First-principles data

1. CsNbBr6 (space group R-3m): HSEsol magnetic moment 0.00 μB per atom
2. Ta2Ni2BP (space group Pmn21, no. 31), no spin: PBE formation energy -0.69 eV per atom
3. FeVMoO7 (space group R3, no. 146): r2SCAN density 3.00 g/cm³, energy above competing phases 7 meV/atom, cohesive energy 5.60 eV/atom
4. Cr4NiB4H (space group Imm2, no. 44): r2SCAN volume 8.1 Å³ per atom
5. Rb2V4O9 (space group C2/m, no. 12): r2SCAN formation energy -2.50 eV per atom
6. Fr2CuIr(CN)6 (space group Fm-3m, no. 225): HSE06 calculated band gap 3.30 eV
7. table salt (NaCl) (space group I4/mcm, no. 140): r2SCAN calculated least direct gap 5.50 eV; vs observed: NaCl (NaCl type, Fm-3m): band gap 8.5 eV
8. anti-CdCl2-type cesium monoxide: evGW0 calculated band gap 2.56 eV; vs observed: band gap 2.0 eV (n-type)
9. EuHfZr2N4 (space group R-3m, no. 166): r2SCAN shear modulus 149 GPa, Young's modulus 362 GPa
10. RbHoF4 (space group P6/mmm): r²SCAN+rVV10 (remark: 4f levels left out) calculated band gap 6.67 eV
11. EuSeO3 (space group Pmn21, no. 31): r2SCAN volume 17.0 Å³ per atom
12. A15 Mo3Re: r2SCAN magnetic moment 0.00 μB per atom
13. Cs2SrSn4 (space group P21/m, no. 11): HISS calculated band gap by HISS 1.26 eV, calculated excess of the least direct gap over the band gap by HISS 0.22 eV
14. lithium metastannate (Li2SnO3) (space group C2/m, no. 12): r²SCAN+U density 5.03 g/cm³; vs observed: Li2SnO3 (β, C2/c): density 4.98 g/cm³ (single crystal, X-ray density, X-ray diffraction)
15. indium zinc sulfide (ZnIn2S4) (space group P21, no. 4): HSE06 calculated least direct gap 2.47 eV; vs observed: ZnIn2S4 (hexagonal, P63mc): band gap 2.4 eV (powder, UV-vis diffuse reflectance)
16. Sr2CoMoO6 (space group R-3), double counting: following, kelvin: 600: PBEsol+DMFT at 600 K magnetic ions' share of the states at the poorer edge of the gap by DMFT, taken as 0 if there is no gap or a wide band sets it 7 %
17. delta-YH2 (space group Fm-3m): r2SCAN density 4.29 g/cm³, cohesive energy 3.73 eV/atom, states at Fermi level 0.216 per eV per atom; vs observed: density 4.293 g/cm³ (X-ray)
18. Co3Pt (space group Pmm2, no. 25): r2SCAN volume 12.1 Å³ per atom
19. MnNiAs (space group Pnma, no. 62): r²SCAN+rVV10 magnetic moment 1.33 μB per atom
20. AgMnF3 (space group R-3c), start: r²SCAN: spin-polarised G0W0 from r²SCAN (with PBE+U's spin-orbit coupling added) band gap by G0W0 from r2SCAN with spin-orbit coupling 3.40 eV, splitting of the conduction edge between the spins by G0W0 from r2SCAN with spin-orbit coupling 0.00 eV
21. NaLiMnO2 (space group P3m1, no. 156): r2SCAN density 3.49 g/cm³, energy above competing phases 49 meV/atom, cohesive energy 4.11 eV/atom
22. K2NiAs2 (space group Cmcm, no. 63): r2SCAN density 3.61 g/cm³, energy above competing phases -26 meV/atom, cohesive energy 2.95 eV/atom
23. K2SrBr4 (space group I-42d, no. 122): HSEsol magnetic moment 0.00 μB per atom
24. K3W4O13 (space group I4/mmm, no. 139): r²SCAN+U density 6.90 g/cm³, states at Fermi level 0.06 per eV per atom
25. LiInSi2Se6 (space group I-42d): HSE06 calculated least direct gap 2.61 eV
26. AgFeCl6 (space group P21/m, no. 11): r²SCAN+U+rVV10 largest atomic moment 3.89 μB, magnetisation 0.00 T, lead of parallel spins over the best other order -17 meV per magnetic atom
27. Mn7O12 (space group C2/m): r²SCAN+U largest atomic moment 4.16 μB, magnetisation 0.00 T, lead of parallel spins over the best other order -10 meV per magnetic atom
28. Co5Be4Si (space group P4/m, no. 83): r2SCAN shear modulus 155 GPa, Young's modulus 378 GPa
29. Cs2TlMoF6 (space group Fm-3m): PBE volume 21.8 Å³ per atom; vs observed: volume 20.72 Å³/atom (diffraction)
30. Hf3Ta2N3 (space group I4/mmm, no. 139): r2SCAN bulk modulus 251 GPa
31. Ba2SiSe4 (space group P21/m): r²SCAN+rVV10 magnetic moment 0.00 μB per atom
32. MnFeO3 (space group R-3, no. 148): r2SCAN formation energy -1.87 eV per atom